Computed values

DFT (PBEsol) run on tetragonal Al-Co compound AlCo [P4/mmm, no. 123] finished: mean atomic volume = 11.2 Å3/atom
MACE-MPA-0 (machine-learned potential) run on monoclinic Pd₂TeS₃ [P2₁, no. 4] finished: mean atomic volume = 18.9 Å3/atom
SevenNet-0 (machine-learned potential) run on HfZrGe2O8 [P2] finished: mean atomic volume = 12.6 Å3/atom
BLYP run on tetragonal Nb-Ni-Sn compound Nb₄NiSn [P4/mcc, no. 124] finished: mean atomic volume = 18.8 Å3/atom
DFT (PBE) run on trigonal TaGeSi [P3₂12, no. 153] finished: mean atomic volume = 15.5 Å3/atom
DFT (PBE) run on rhombohedral scandium orthoaluminate [R3c, no. 161] finished: mean atomic volume = 10.1 Å3/atom [experiment: ScAlO3 (Pnma): volume 9.30 Å³/atom (293 K, diffraction)]
SevenNet-0 (machine-learned potential) run on tetragonal rutile vanadium(IV) oxide (remark: doubtful: it relaxed to a cell whose proportions differ from the given one's by over 8%) finished: mean atomic volume = 10.3 Å3/atom [experiment: volume 9.77 Å³/atom (diffraction)]
PET-OMAD-S (machine-learned potential) run on monoclinic indium gallium sulfide InGaS₃ [C2/m, no. 12] finished: mean atomic volume = 21.5 Å3/atom
PBEsol+D3(BJ) run on B12AsP [R3m] finished: mean atomic volume = 8.8 Å3/atom
PET-OMat-S (machine-learned potential) run on orthorhombic Zn₃TeN₄ [Pmn2₁, no. 31] finished: mean atomic volume = 13.0 Å3/atom
PET-OMat-S (machine-learned potential) run on CuBiS2 [Pnma] finished: mean atomic volume = 22.4 Å3/atom [experiment: volume 21.81 Å³/atom (diffraction)]
PET-OMat-S (machine-learned potential) run on orthorhombic Al-Cu compound Al₂Cu [Cmcm, no. 63] finished: mean atomic volume = 14.5 Å3/atom [experiment: Al2Cu (I4/mcm): volume 14.96 Å³/atom (diffraction)]